Cu3ZrSe3 in P-1, No. 2 by r2SCAN+rVV10 → shear modulus 32 GPa, Young's modulus 83 GPa
orthoferrite TmFeO3 by r2SCAN+U → shear modulus 94 GPa, Young's modulus 243 GPa
Ti4As3 in I-43d, No. 220 by r²SCAN → shear modulus 77 GPa, Young's modulus 196 GPa
Zn2FeInTi2(PO4)6 in R3, No. 146 by r2SCAN+U → shear modulus 51 GPa, Young's modulus 136 GPa
Y12Sn5S28 in P1, No. 1 by r2SCAN+rVV10 → shear modulus 28 GPa, Young's modulus 74 GPa
Ni2Co(PO4)2 in P2_1, No. 4 by r2SCAN+U → shear modulus 57 GPa, Young's modulus 145 GPa
YPtP in P-6m2, No. 187 by r²SCAN → shear modulus 54 GPa, Young's modulus 142 GPa
La4FeSi5O18 in Pm, No. 6 by r²SCAN → shear modulus 29 GPa, Young's modulus 74 GPa
BaAlBO4 in C2 by r²SCAN → shear modulus 20 GPa, Young's modulus 53 GPa
Zr2Ag in I4/mmm, No. 139 by r2SCAN+rVV10 → shear modulus 43 GPa, Young's modulus 114 GPa
Rb2Zr3Te6 in C2/m, No. 12 by r²SCAN → shear modulus 17 GPa, Young's modulus 43 GPa
TlYTe2 in R-3m by r2SCAN+rVV10 → shear modulus 22 GPa, Young's modulus 55 GPa
CaCd2As2 in P-3m1, No. 164 by r²SCAN → shear modulus 33 GPa, Young's modulus 82 GPa
SrBi3Fe3TiO12 in P1 by r2SCAN+U → shear modulus 53 GPa, Young's modulus 139 GPa
SrLaCu4 in Immm, No. 71 by r²SCAN → shear modulus 17 GPa, Young's modulus 47 GPa
LiCaN in Pnma, No. 62 by r2SCAN+rVV10 → shear modulus 44 GPa, Young's modulus 110 GPa
OsMo17N36 in Cm, No. 8 by r²SCAN → shear modulus 208 GPa, Young's modulus 519 GPa
Mg24Zn7MnTe32 in P-43m, No. 215 by r2SCAN+rVV10 → shear modulus 15 GPa, Young's modulus 40 GPa
Ba3Pd2Zn3 in Cmcm, No. 63 by GGA-PBEsol → shear modulus 13 GPa, Young's modulus 36 GPa
Nd2Zr2O7 in Fd-3m, No. 227 by r2SCAN+rVV10 → shear modulus 95 GPa, Young's modulus 243 GPa [experiment: shear modulus 86 GPa (powder), Young's modulus 219 GPa (powder)]
Ti2CuSb3 in P-4m2 by r2SCAN+rVV10 → shear modulus 57 GPa, Young's modulus 144 GPa
Ag3V4O12 in P1, No. 1 by r²SCAN → shear modulus 23 GPa, Young's modulus 62 GPa
Bi7IrAs8S24 in P1 by r2SCAN+rVV10 → shear modulus 15 GPa, Young's modulus 41 GPa
In2Te in P-3m1, No. 164 by r²SCAN → shear modulus 10 GPa, Young's modulus 26 GPa